DFT results

1. ordered Hf0.4Ti0.6N (Immm, orthorhombic): GGA-PBEsol average volume per atom 10.2 Å3/atom
2. beta-Mn2V2O7 (C2/m, monoclinic), -1.2% uniaxial deformation along [010]: MACE-MPA-0 (machine-learned potential) average volume per atom 13.5 Å3/atom; vs experiment: unstrained Mn2V2O7 (C2/m): volume 12.85 Å³/atom (diffraction)
3. CuCrSe2 (R-3m, rhombohedral): PET-OMat-S (machine-learned potential) average volume per atom 17.8 Å3/atom; vs experiment: CuCrSe2 (R3m): volume 18.89 Å³/atom (diffraction)
4. CsLiCaF4 (P4/mmm, tetragonal): rVV10 average volume per atom 19.9 Å3/atom
5. Cs3LuH3Br3 (R3m, rhombohedral), P = 1 GPa: GGA-PBEsol average volume per atom 29.2 Å3/atom
6. hexagonal K3Sb, P = 4.5 GPa: vdW-DF-cx average volume per atom 34.0 Å3/atom; vs experiment: K3Sb (P63/mmc) at ambient pressure: volume 42.02 Å³/atom (diffraction)
7. AuCuPtSn (F-43m, cubic): MACE-MPA-0 (machine-learned potential) average volume per atom 17.1 Å3/atom
8. Ta2CrN3 (P-62m, hexagonal): PET-OMat-S (machine-learned potential) average volume per atom 10.8 Å3/atom
9. SnSi11 (C222, orthorhombic), +0.8% (001) biaxial strain: r2SCAN meta-GGA average volume per atom 16.5 Å3/atom
10. TiGeO4 (F-43m, cubic), P = 1.5 GPa: r2SCAN meta-GGA average volume per atom 22.3 Å3/atom
11. ordered Rb0.5Li0.5F (C2/c, monoclinic), -1% uniaxial deformation along [100]: GGA-PBEsol average volume per atom 15.5 Å3/atom; vs experiment: unstrained Rb0.5Li0.5F (C2/c): volume 15.92 Å³/atom (diffraction)
12. La2TaNbO8 (C2), -2.25% biaxial strain in the (100) plane: r2SCAN meta-GGA average volume per atom 13.5 Å3/atom